DFT results

DFT (PBEsol) gives Ag3In3SbSn (space group Pmm2, no. 25) a formation energy of 0.07 eV per atom.

In the lab, As3Ga4P (alloy, F-43m) shows a band gap of 1.72 eV (film, photoluminescence). r2SCAN meta-GGA predicts that As3Ga4P (space group P3m1, no. 156) has a computed E_g (direct) of 1.093 eV.

DFT (PBEsol) gives Ca2N (space group R-3m) (at 3 GPa) a ρλ figure of merit for basal-plane transport of 21.24 10⁻¹⁶ Ω m² and a ρλ along the c-axis of 189.9 10⁻¹⁶ Ω m².

DFT (PBEsol) predicts that Ag3Cu2PdSn2 (space group Pm, no. 6) ((100) in-plane biaxial strain of +1%, no out-of-plane cell relaxation) has a density of states within about 0.2 eV of the Fermi energy of 0.319 states/eV per atom, a strain energy per atom of 2.385 meV atom⁻¹ and an avg. in-plane stress (+ = tension) of 2.474 GPa.

DFT (PBEsol) gives Li4O6TaY (space group C2, no. 5) a shortest O–X distance (X in the first shell) of 1.986 angstrom and a maximum distance from O to its first-shell neighbors of 2.385 angstrom.

GFN1-xTB (tight binding) predicts that LiPt7 (space group Fm-3m) has a B_0 of 177 GPa.

DFT-LDA gives GeNi2Si (space group P4/mmm, no. 123) (remark: doubtful: it relaxed to a cell whose proportions differ from the given one's by over 8%) a density of states within about 0.2 eV of the Fermi energy of 0.431 states/eV per atom and a mean Fermi speed of 5.650 10⁵ m/s.

RPBE gives Cu2TiV (space group Pmm2, no. 25) a computed energy gap of 0.00 eV.

rev-vdW-DF2 gives S3Se5W4 (space group P3m1, no. 156) ((0001) in-plane biaxial strain of +2%, no out-of-plane cell relaxation) a hole effective mass m_h* harmonically averaged over directions of 0.766 m_0, a strain energy per atom of 11.59 meV atom⁻¹ and an avg. in-plane stress (+ = tension) of 4.672 GPa.

SevenNet-l3i5 (machine-learned potential) predicts that CaF2-type NiSi2 (+1% isotropic strain within the (111) plane) (remark: without LO-TO splitting) has a highest Γ-point phonon frequency of 273 cm-1.

rev-vdW-DF2 gives MnNi2S6Sn (space group Cm, no. 8) (+1.5% isotropic strain within the (001) plane) a maximum distance from S to its first-shell neighbors of 2.591 angstrom and a strain component in the direction normal to (001) of -1.103 %.

RPBE gives AlGaO6Sc2 (space group P-6m2, no. 187) a hole effective mass m_h* harmonically averaged over directions of 1.136 m_0.

PBE+D3(BJ) gives S2Se6TiW3 (space group Pm, no. 6) a density of states within about 0.4 eV of the Fermi energy of 0.328 states/eV per atom.

DFT (PBEsol) predicts that AsIn4N3 (space group Amm2, no. 38) (-1% isotropic strain within the (010) plane) has a density of states within about 0.2 eV of the Fermi energy of 0.125 states/eV per atom.

MACE-MPA-0 (machine-learned potential) predicts that AgCo (space group R-3m, no. 166) has an atomic volume of 14.6 Å³/atom.

HSEsol predicts that Ba3O9SrTa2 (space group P-3m1, no. 164) (+1.6% isotropic strain within the (11-20) plane) has a computed energy gap of 4.91 eV.

DFT (PBEsol) gives Co3Fe2Pt (space group Cmmm, no. 65) (-3% uniaxial strain parallel to [001]) a lattice parameter a of 4.152 angstrom, a cell length b of 12.31 angstrom, a c of 2.722 angstrom, a ρ of 11.54 g/cm3, an average nearest-neighbour interatomic distance of 2.405 angstrom and a shortest Pt–X distance (X in the first shell) of 2.482 angstrom.

PET-OMAD-S (machine-learned potential) predicts that N7Ti4Zr3 (space group C2/m, no. 12) (+1.6% uniaxial strain parallel to [001]) has a strain energy per atom of 2.963 meV atom⁻¹ and a uniaxial stress (tension positive) of 5.610 GPa.

DFT-LDA gives CuFeSe2 (space group P3m1, no. 156) (+1.5% isotropic strain within the (0001) plane) a density of states within about 0.2 eV of the Fermi energy of 1.170 states/eV per atom, a mean Fermi speed of 1.787 10⁵ m/s, an electron spin polarization in an energy window around E_F of -40.86 % and a maximum spin magnetic moment on a single atom of 3.047 Bohr magnetons.

DFT-LDA gives OPb6Se5 (space group C2/m, no. 12) an atomic volume of 25.7 Å³/atom.

DFT (PBE) predicts that AuF6Na2Y (space group Fm-3m, no. 225) has a conduction-band effective mass of 0.62 m_0.

DFT (PBE) predicts that Ca2ZrPbO6 (space group P4/mmm) has a conduction-band effective mass of 0.33 m_0.

DFT (PBE) gives a two-dimensional structure of BiSbSe3 (isotropic in-plane strain of -1%) an IP of 5.65 eV.

DFT (PBEsol) gives Co3Ir (space group Pm-3m, no. 221) (remark: doubtful) an average nearest-neighbour interatomic distance of 2.519 angstrom.

PET-OMat-S (machine-learned potential) gives C3Ge2Sn5 (space group R3m, no. 160) an atomic volume of 21.4 Å³/atom.

DFT (PBEsol) gives Hf2N3Ti (space group P-3m1, no. 164) a lattice parameter a of 3.129 angstrom, a c of 7.587 angstrom, a ρ of 11.54 g/cm3, an average nearest-neighbour interatomic distance of 2.192 angstrom, a shortest Hf–X distance (X in the first shell) of 2.210 angstrom and a maximum distance from Hf to its first-shell neighbors of 2.244 angstrom.

revTPSS gives GaB5N6 (space group P-62m) a hole effective mass m_h* harmonically averaged over directions of 0.907 m_0.

DFT (PBEsol) predicts that STeZn2 (space group P3m1, no. 156) has an elastic stiffness constant C33 of 122.5 GPa, an elastic stiffness constant C44 of 21.65 GPa, a VRH Poisson's ratio of 0.305, a polycrystalline longitudinal sound velocity of 4.321 km/s, a polycrystalline transverse sound velocity of 2.287 km/s and a θ_D^el of 265.9 K.

DFT-LDA predicts that a sheet of MoS2 (-1.6% uniaxial strain in its plane, at right angles to a shortest lattice vector) has an IP of 6.00 eV.

vdW-DF-cx gives GePd2Pt2Si3 (space group Pm, no. 6) a computed energy gap of 0.00 eV.

PW91 gives LaNi2 (space group Fd-3m, no. 227) (same cell size and shape as HfNi2) a magnetic moment per atom of 0.00 μB per atom.

MACE-MPA-0 (machine-learned potential) predicts that BiO6Sc3 (space group R32, no. 155) (R3 ordering, 38% unlike pairs) has a G_VRH of 61.56 GPa, a Hill-averaged Young's modulus of 160.9 GPa, an ω_max(Γ) of the simulation cell of 645.0 cm-1, an energy difference ΔE with respect to the R3 arrangement having 50% dissimilar-atom pairs of 2.217 meV atom⁻¹, a VRH Poisson's ratio of 0.307 and a polycrystalline longitudinal sound velocity of 6.299 km/s.